Simulation summary

According to LDA, MgNb3 (Pm-3n) has a mean atomic volume of 18 A^3/atom.
At the MACE-MPA-0 (machine-learned potential) level, Ru5Ta3W2 (P2/m) (-1% biaxial strain in the (001) plane) shows a mean atomic volume of 15 A^3/atom.
At the GGA-PBE level, NiRu (R-3m) shows a mean atomic volume of 13 A^3/atom.
According to PBEsol+D3(BJ), In2GaAs3 (P63mc) (-0.5% biaxial strain in the (0001) plane) has a mean atomic volume of 25 A^3/atom.
When unstrained Sc2Si2O7 (C2/m) is measured, the volume is 11.47 Å³/atom (diffraction). At the PET-OMAD-S (machine-learned potential) level, thortveitite (Sc2Si2O7) (C2/m) (-1% biaxial strain in the (001) plane) shows a mean atomic volume of 11 A^3/atom.
At the GGA-PBEsol level, FeRhPtAl (Pmmm) (+2% uniaxial strain along [010]) shows a mean atomic volume of 14 A^3/atom.
At the MACE-MPA-0 (machine-learned potential) level, O6Pb2SnTi (Pmm2) (+1% biaxial strain in the (100) plane) shows a mean atomic volume of 14 A^3/atom.
According to GGA-PBEsol, Ruddlesden-Popper O4SnSr2 (I4/mmm) (+2% biaxial strain in the (100) plane) has a mean atomic volume of 15 A^3/atom.
At the PET-OMat-S (machine-learned potential) level, Co3Fe (C2/m) shows a mean atomic volume of 11 A^3/atom.
At the PBE+rVV10L level, B2NSb (P-6m2) shows a mean atomic volume of 16 A^3/atom.
When O2Si (P3221) at ambient pressure is measured, the volume is 12.56 Å³/atom (298 K, diffraction). At the Vashishta (force field) level, O2Si (Ima2) (at 8 GPa) shows a mean atomic volume of 12 A^3/atom.
When CdTe (F-43m) is measured, the volume is 34.01 Å³/atom (diffraction). According to PET-OMat-S (machine-learned potential), CdTe has a mean atomic volume of 36 A^3/atom.
In the lab, unstrained CSi (F-43m) shows a volume of 10.35 Å³/atom (diffraction). At the non-SCC DFTB (tight binding) level, 3C-CSi (+2.4% uniaxial strain along [110]) shows a mean atomic volume of 11 A^3/atom.
According to GGA-PBE, HfO6RuSn2 (C2/m) has a mean atomic volume of 13 A^3/atom.
According to PBE+D3(BJ), WMo3Se8 (Imm2) has a mean atomic volume of 20 A^3/atom.
As measured, unstrained GaP (F-43m) has a volume of 20.24 Å³/atom (diffraction). At the r2SCAN+D4 level, GaP (R-3m) (+2% biaxial strain in the (11-20) plane) shows a mean atomic volume of 21 A^3/atom.